In2CrHf5 (I4/mcm) was studied in DFT-PBE, where its energy of formation equals -0.1 eV per atom.

Within DFT-PBE, AlScO3 (R3c) (remark: doubtful) is found to have a mean electron mass of 2.74 electron masses.

VTiCl6 (P-31m) (ε_[0001] = +1.6%, uniaxial) was studied in PBE+D3(BJ), where its net moment equals 0.3 μB per atom.

Within hybrid DFT (HSE06), a two-dimensional structure of Cd2PI (using the Cd2AsI cell parameters) is found to have a calculated smallest direct gap of 1.321 eV.

hexagonal GeSb2Te4 (R-3m) was studied in rev-vdW-DF2, where its density equals 6.538 g/cm³, its mean distance to the nearest neighbour equals 3.014 Å, its lattice constant a equals 4.300 Å, its lattice constant c equals 39.32 Å and its shortest distance from Ge to another atom equals 2.974 Å. Measurements on it find a density of 6.467 g/cm³ (stable, layered, calculated from lattice parameters) and a = 4.25, c = 41 Å (selected-area electron diffraction).

Ti2SrCaO6 (P4/mmm) was studied in DFT (r2SCAN), where its mean electron mass equals 0.59 electron masses.

Within PET-OMAD-S (machine-learned potential), AlRuLa2O6 (P4/mmm) is found to have a volume of 12 Å³ per atom.

Within PET-MAD-S 1.6 (machine-learned potential), In2AsSb (P3m1) (remark: without LO-TO splitting) is found to have a top optical phonon of 205 cm⁻¹.

NiCu (P-6m2) was studied in DFT-PBE, where its volume equals 11 Å³ per atom.

MoWO6 (Pmm2) was studied in DFT (r2SCAN) (remark: doubtful: it includes the strain energy of another functional's geometry), where its energy of formation equals -2.2 eV per atom.

Within DFT (r2SCAN), Al2In2AsSb3 (Pmm2) is found to have an energy of formation of -0.3 eV per atom.

Within PET-OMAD-S (machine-learned potential), TiHfZrSr3O9 (Amm2) is found to have a volume of 13 Å³ per atom.

Within PET-OMAD-S (machine-learned potential), MnP-type PtSi (ε_[001] = +0.8%, uniaxial) is found to have an energy relative to the unstrained cell of 0.617 meV/atom and a uniaxial stress, positive in tension of 1.607 GPa.

Hf3ZrSi2Ge2 (Pmm2) was studied in DFT-PBEsol, where its calculated band gap equals 0.0 eV.

PbRbI2Br (P4/mmm) was studied in DFT (LDA), where its hole mass (harmonic mean over directions) equals 0.150 m_e.

Within DFT-PBEsol, a two-dimensional structure of InI3 is found to have an ionization potential of 6.3 eV.